[PBE+U] magnesium titanate (MgTiO₃) [C2/m], (100) slab, 6.3 Å film: E_vac − E_VBM = 7.31 eV
[DFT-PBEsol] Hg₂STe(112̄0) [P3m1], 6.6 Å film: E_vac − E_VBM = 5.44 eV
[PW91] bismuth oxyselenide (Bi₂O₂Se) [I4/mmm], (101) slab, 11.1 Å film: E_vac − E_VBM = 4.39 eV [experiment: Bi2O2Se (I4/mmm): ionisation energy 5.1 eV (n-type, valence band level)]
[DFT (LDA)] CdHgSe₂(112̄0) [P3m1], 6.6 Å film: E_vac − E_VBM = 5.95 eV
[r²SCAN+rVV10] antimony selenide (Sb₂Se₃) [Pnma], isolated sheet, 2 layers: E_vac − E_VBM = 5.14 eV [experiment: Sb2Se3 (orthorhombic, Pbnm setting, Pnma): ionisation energy 5.13 eV ((100) face, XPS valence band edge and secondary electron cut-off)]
[DFT-PBE] In₂WO₆(001) [P4₂/mnm], 4.8 Å film: E_vac − E_VBM = 5.19 eV
[r²SCAN+D3(BJ)] BiSbSeTe₂ [R3m], isolated sheet, 2 layers (remark: doubtful): E_vac − E_VBM = 4.95 eV
[PBEsol+D3(BJ)] GaAlAs2 [Pmc21], (010) surface, 13.8 Å film: E_vac − E_VBM = 5.10 eV
[LAK] InAlN2 [R3m], (11-20) surface, 8.3 Å film: E_vac − E_VBM = 5.34 eV
[DFT-r2SCAN] Ge2SeTe [Cm], (010) surface, 10.1 Å film: E_vac − E_VBM = 5.05 eV
[PBEsol+D3] bismuth telluride (Bi₂Te₃) [R3̄m], isolated sheet, 2 layers: E_vac − E_VBM = 5.04 eV [experiment: Bi2Te3 (R-3m): ionisation energy 5.3 eV (photoemission threshold)]
[RPBE+D3] NaAlSi(100) [P4/nmm], 8.1 Å film: E_vac − E_VBM = 3.23 eV
[DFT-PBEsol] wurtzite indium antimonide(112̄0), 4.6 Å film: E_vac − E_VBM = 5.01 eV [experiment: InSb (F-43m): ionisation energy 4.8 eV (photoemission threshold)]
[r²SCAN+D4] Bi₄Sb₂Te₉ [Cm], isolated sheet, 1 layer (remark: doubtful): E_vac − E_VBM = 5.29 eV
[HSE06@PBE] cubic SrF2 [Fm-3m], (111) surface, 13.5 Å film: E_vac − E_VBM = 9.48 eV [experiment: SrF2 (Fm-3m): ionisation energy 10.96 eV (printed as work function, Fermi energy plus half the gap)]
[r²SCAN+rVV10] Al2SeS [P63mc], sheet, 1 layer: E_vac − E_VBM = 6.31 eV
[rev-vdW-DF2] Ge₂NI [Pmn2₁], isolated sheet, 1 layer: E_vac − E_VBM = 5.31 eV
[DFT-PBEsol] tantalum pentoxide (Ta₂O₅) [Pmmn], (010) slab, 6.5 Å film: E_vac − E_VBM = 5.64 eV
[PBE0@PBE] Ba₂SnPbO₆(100) [I4/m], 5.9 Å film: E_vac − E_VBM = 6.89 eV
[DFT-PBE] Ge₃SSeTe(112̄0) [P3m1], 7.9 Å film: E_vac − E_VBM = 4.70 eV
[DFT (LDA)] WMoS3Te [Pmn21], sheet, 2 layers (remark: doubtful): E_vac − E_VBM = 6.07 eV
[rev-vdW-DF2] Pt₄SSe₇ [Pm], isolated sheet, 2 layers (remark: doubtful): E_vac − E_VBM = 5.30 eV
[DFT-PBEsol] InGaAlAs₃(010) [Imm2], 8.2 Å film: E_vac − E_VBM = 5.04 eV
[DFT-PBEsol] SrAl₂Si₂(101̄1) [P3̄m1], 6.5 Å film: E_vac − E_VBM = 4.16 eV
[DFT-PBE] alpha-germanium telluride(112̄0) [R3m], 4.2 Å film: E_vac − E_VBM = 4.41 eV
[HSE06@PBE] calcium orthostannate (Ca₂SnO₄) [Pbam], (100) slab, 8.6 Å film: E_vac − E_VBM = 6.92 eV
[DFT (LDA)] Ga₂AlPAs₂(112̄0) [P3m1], 7.9 Å film: E_vac − E_VBM = 5.29 eV
[optB86b-vdW] GaAlN2 [R3m], (11-20) surface, 9.4 Å film: E_vac − E_VBM = 5.81 eV
[DFT-PBEsol] lithium calcium silicate (Li₂CaSiO₄) [I4̄2m], (100) slab, 7.5 Å film: E_vac − E_VBM = 6.94 eV
[HSE06@PBE] cesium hexafluoroarsenate (CsAsF₆) [R3̄], (112̄0) slab, 11.1 Å film: E_vac − E_VBM = 11.03 eV
[DFT-PBE] 3C-silicon carbide(110) [F4̄3m], 7.7 Å film, hydrogen-capped: E_vac − E_VBM = 5.11 eV
[HSE06@PBE] LaAgZnAs₂(112̄0) [P3m1], 6.4 Å film: E_vac − E_VBM = 4.10 eV